NbRu4Al3 (I4/mmm) by DFT-PBEsol → DOS within ~0.4 eV of E$_F$ 0.540 states/eV per atom, isotropic shear modulus μ (Hill approximation) 112.9 GPa, isotropic Young's modulus in the Voigt–Reuss–Hill (VRH) scheme 291.5 GPa, highest phonon frequency at q = 0 for the cell used in the calculation 353.6 cm-1, ΔE relative to the P4/mmm configuration 17.58 meV/atom, Hill-averaged Poisson ratio 0.291
Na$_6$CdSn$_2$ (C2/m), -2% equibiaxial strain in (100) by AM05 → cell volume per atom 28 Å³ per atom
CoPt3 (Pm-3m) by optB88-vdW → DOS within ~0.2 eV of E$_F$ 1.474 states/eV per atom, mean carrier speed at the Fermi energy 2.874 10⁵ m/s, spin polarization P close to the Fermi level -47.14 %, isotropic shear modulus μ (Hill approximation) 81.38 GPa, isotropic Young's modulus in the Voigt–Reuss–Hill (VRH) scheme 217.6 GPa, second-order elastic constant C$_{11}$ 300.6 GPa; vs lab value: C11 = 297 GPa (L12 ordered (Cu3Au type), single crystal, 300 K, inelastic neutron scattering)
BaIn (P-1) by DFT (r2SCAN) → crystallographic density D$_x$ 5.433 g cm⁻³, average nearest-neighbor distance 3.317 Å, unit-cell edge length a 6.709 Å, lattice constant b 6.720 Å, cell parameter along the c axis 7.288 Å, ⟨d$_{NN}$⟩ (In site, 2-fold coordination) 3.098 Å
Au$_5$Zn$_4$Si (P4/mmm) by DFT-PBEsol → bulk modulus 137 GPa
Nb7Mo (I4/mmm) by DFT (r2SCAN) → lowest ω$_{opt}$(Γ) (< 0 if imaginary) 105.9 cm-1
RbGdTe2 (R-3m) by M05-2X → net magnetization 1.8 Bohr magnetons per atom
Ru$_2$Hf$_2$C$_3$ (C2/m), uniaxially strained by +0.75% along [001] by PBEsol+DMFT → largest screened d-shell local moment in the paramagnetic phase 0.107 μ_B, max. d-shell μ$_{inst}$ 1.554 μ_B, quasiparticle mass enhancement 1/Z 1.085
Lu$_3$CuO$_6$ (P$\bar{1}$), uniaxially strained by -1.5% along [010] by DFT (r2SCAN) → unit-cell edge length a 3.486 Å, lattice constant b 5.251 Å, cell parameter along the c axis 6.829 Å, crystallographic density D$_x$ 9.304 g cm⁻³, average nearest-neighbor distance 2.009 Å, min. Cu–1NN distance 1.839 Å
Ti$_2$Mn$_2$Ir$_2$AlGe (P$\bar{4}$m2) by DFT (r2SCAN) → DOS within ~0.2 eV of E$_F$ 0.524 states/eV per atom, spin polarization P close to the Fermi level -87.43 %, second-order elastic constant C$_{44}$ 124.8 GPa, highest spin moment of any atom 0.673 μ_B
Na$_2$Se$_5$ (C2/m) by evGW0@r²SCAN → theoretical band gap E$_g$ 1.4 eV
Al$_2$InAs$_3$ (Cmc2$_1$), uniaxially strained by -1.5% along [001] by hybrid DFT (HSE06) → cell volume per atom 24 Å³ per atom
Co3Au3Ag2 (Pm) by hybrid DFT (HSE06) (remark: doubtful: it includes the strain energy of another functional's geometry) → E$_{form}$ 0.1 eV atom⁻¹
Fe$_4$Pd$_3$Ni (I4/mmm), -1.6% equibiaxial strain in (001) by DFT (r2SCAN) → DOS within ~0.2 eV of E$_F$ 0.538 states/eV per atom, spin polarization P close to the Fermi level -53.72 %, highest spin moment of any atom 3.042 μ_B
CaSiF6 (R-3, #148), +2% axial strain along [0001] at fixed cross-section by HSE06+BSE → median of the optical transition energies 13.34 eV
NaTaI6 (C2/m, No. 12), ε_biax = +2% in the (010) plane by DFT (LDA) → theoretical band gap E$_g$ 0.9 eV